Simulation summary

Q: What does r2SCAN meta-GGA give for Ga2Se2Te (space group I41md) (-3% uniaxial strain along [001]) (remark: without LO-TO splitting)?
A: The top zone-centre optical mode is 287 cm^-1.

Task: estimate the DFT-LDA result for Sc2In3AlN6 (space group Cmmm) (remark: doubtful).
Answer: electron band mass 0.16 m_e

Q: What does HSE06 hybrid DFT give for In3Al2N5 (space group R3m)?
A: The computed energy band gap is 1.3 eV.
In experiments on Al0.40In0.60N (alloy, P63mc), the optical gap is 2.3 eV (film, 298 K, apparent gap, high residual carrier concentration, optical transmittance).

Task: estimate the MACE-MPA-0 (machine-learned potential) result for TiW4 (space group I4/m).
Answer: Hill shear modulus 116.8 GPa, VRH Young's modulus 309.4 GPa, C11 452.1 GPa, C12 221.8 GPa, C13 197.6 GPa and C33 503.2 GPa

Q: What does DFT (PBEsol) give for Mg3HfZr2Ir3Al3 (space group Imm2)?
A: The formation enthalpy is -0.6 eV per atom.

Q: What does DFT (PBEsol) give for CsNO3 (space group Pmmn) (remark: without LO-TO splitting)?
A: The top zone-centre optical mode is 1389 cm^-1.

Task: estimate the r2SCAN meta-GGA result for Ti3Zn2Cd (space group Cmmm) (keeping the Ti3Zn2Ga lattice).
Answer: lowest zone-center optical phonon frequency (negative if imaginary) 124.3 cm^-1

Q: What does PET-OMat-S (machine-learned potential) give for Ge5C3 (space group Cm) ((001) biaxial strain, ε = +2%) (remark: without LO-TO splitting)?
A: The top zone-centre optical mode is 868 cm^-1.

Q: What does HISS give for IrNiSn4 (space group P4/mmm) (keeping the CoNiSn4 lattice)?
A: The computed energy band gap is 0.0 eV.

Q: What does TASK give for Ag2InGaSe4 (space group I-42m)?
A: The electron band mass is 0.12 m_e.

Task: estimate the WC+SOC result for Cs2PdS2 (space group Immm).
Answer: computed smallest direct gap 1.379 eV

Task: estimate the HSE06 hybrid DFT result for Li5VO5 (space group C2/m) (keeping the Li5NbO5 lattice).
Answer: computed smallest direct gap 3.092 eV

Q: What does DFT (PBEsol) give for Ti2TaAl3 (space group P2/m)?
A: The room-temperature resistivity is 22 micro-ohm cm.

Q: What does r²SCAN0 give for Ga4B2PSb5 (space group P3m1) (remark: doubtful)?
A: The computed smallest direct gap is 1.035 eV.

Task: estimate the r²SCAN+rVV10 result for MnS2 (space group R-3m) ((0001) biaxial strain, ε = +1.2%).
Answer: cell parameter a 3.391 Å, lattice parameter c 18.49 Å, ρ_calc 3.222 g/cc, average nearest-neighbor distance 2.347 Å, shortest S–X distance (X in the first shell) 2.347 Å and longest S–X distance (X = first-shell neighbor) 2.347 Å
Experiment gives unstrained MnS2 (hauerite (pyrite type), Pa-3) a density of 3.463 g/cm³ (natural mineral, specific gravity).

Q: What does HSE06 hybrid DFT give for NbRh (space group P4/mmm) (+3.6% shear strain between [100] and [001])?
A: The lowest zone-center optical phonon frequency (negative if imaginary) is 152.3 cm^-1.

Task: estimate the DFT (PBEsol) result for Rb2MgCdF6 (space group Fm-3m) ((001) biaxial strain, ε = +1.5%).
Answer: computed smallest direct gap 4.974 eV

Task: estimate the DFT (PBEsol) result for SrAg3Ga (space group I4mm).
Answer: ρ_calc 7.268 g/cc, average nearest-neighbor distance 2.711 Å, cell parameter a 4.679 Å, lattice parameter c 10.04 Å and average Sr-site bond length (18 nearest neighbors) 3.517 Å

Task: estimate the r2SCAN meta-GGA result for TaPd (space group P4/nmm).
Answer: C13 173.9 GPa, C33 293.9 GPa, C44 118.2 GPa and Poisson's ratio (Hill) 0.353

Q: What does DFT (PBEsol) give for SiC (space group Imm2) ((001) biaxial strain, ε = +1.5%) (remark: without LO-TO splitting)?
A: The top zone-centre optical mode is 881 cm^-1.
In experiments on unstrained SiC (3C (zinc blende), F-43m), the highest zone-centre phonon is 797.5 cm⁻¹ (292 K, FTIR reflectance).

Q: What does DFT (PBEsol) give for Ba2RuH6 (space group Fm-3m) (remark: without LO-TO splitting)?
A: The top zone-centre optical mode is 1733 cm^-1.

Q: What does PET-OMat-S (machine-learned potential) give for Hf2MoAl3 (space group R-3m)?
A: The lowest zone-center optical phonon frequency (negative if imaginary) is 91.10 cm^-1.

Task: estimate the r2SCAN meta-GGA result for Ca2InO3Cl (space group P4/nmm).
Answer: directionally averaged hole effective mass (harmonic mean) 0.853 m_e

Task: estimate the r2SCAN meta-GGA result for RbScTe2 (space group P6_3/mmc).
Answer: electron band mass 0.68 m_e